Q: What does DFT (r2SCAN) give for NbTi3O8 (space group C2/m) (+1.2% biaxial strain in the (100) plane)?
A: The mean atomic volume is 10.9 A^3/atom.

Q: What does PET-OMAD-S (machine-learned potential) give for Pt2 Si1 Ta1 (space group Pmc21)?
A: The polycrystalline shear modulus in the Voigt-Reuss-Hill approximation is 68.75 GPa and the VRH-averaged elastic modulus E is 185.2 GPa.

Q: What does MACE-MPA-0 (machine-learned potential) give for As4 In6 P1 Sb1 (space group R3)?
A: The wavenumber of the lowest-lying optical phonon at the Brillouin zone centre (negative if imaginary) is 45.06 1/cm.

Q: What does HSE06@PBE give for Cs1 Ge1 I3 (space group R3m) (+1% isotropic strain within the (11-20) plane)?
A: The calculated minimum direct energy gap is 1.125 eV.
When unstrained Cs1 Ge1 I3 (R3m) is measured, the band gap is 1.6 eV.

Q: What does PET-OMAD-S (machine-learned potential) give for Al3 Tl3 Zr2 (space group P-4m2)?
A: The mean atomic volume is 20.2 A^3/atom.

Task: estimate the DFT (LDA) result for Bi2O2Se (space group I4/mmm).
Answer: polycrystalline shear modulus in the Voigt-Reuss-Hill approximation 35.10 GPa, VRH-averaged elastic modulus E 93.37 GPa, C11 170.1 GPa, C12 80.68 GPa and C13 50.55 GPa
Experimentally, it has a Young's modulus of 59.9 GPa.

Q: What does DFT (PBE) give for FeTaO4 (space group P21/c) (-1.2% uniaxial strain along [100])?
A: The longest Fe bond length in the first coordination shell is 2.057 Å and the mean strain normal to the load axis is 0.400 %.

Task: estimate the AM05 result for Hf1 O4 Si1 (space group P-4m2).
Answer: mean atomic volume 9.9 A^3/atom
In the lab, Hf1 O4 Si1 (I41/amd) shows a volume of 10.73 Å³/atom (diffraction).

Task: estimate the DFT (r2SCAN) result for Co3 Mo1 Nb1 Ru3 (space group Pm).
Answer: density of states within about 0.2 eV of the Fermi energy 0.761 states/eV per atom

Task: estimate the HSE06@PBE result for Hf1 O4 Zr1 (space group Pc) ((001) in-plane biaxial strain of -2.4%, no out-of-plane cell relaxation).
Answer: calculated Eg 6.22 eV

Q: What does hybrid DFT (HSE06) give for Ga1 Li1 O2 (space group P4mm)?
A: The calculated minimum direct energy gap is 2.054 eV.
In experiments on Ga1 Li1 O2 (orthorhombic, Pna21), the band gap is 5.6 eV.

Q: What does revPBE give for rock-salt TiN (+1.5% isotropic strain within the (001) plane)?
A: The density of states within about 0.2 eV of the Fermi energy is 0.441 states/eV per atom and the ⟨vF⟩ is 6.815 10⁵ m/s.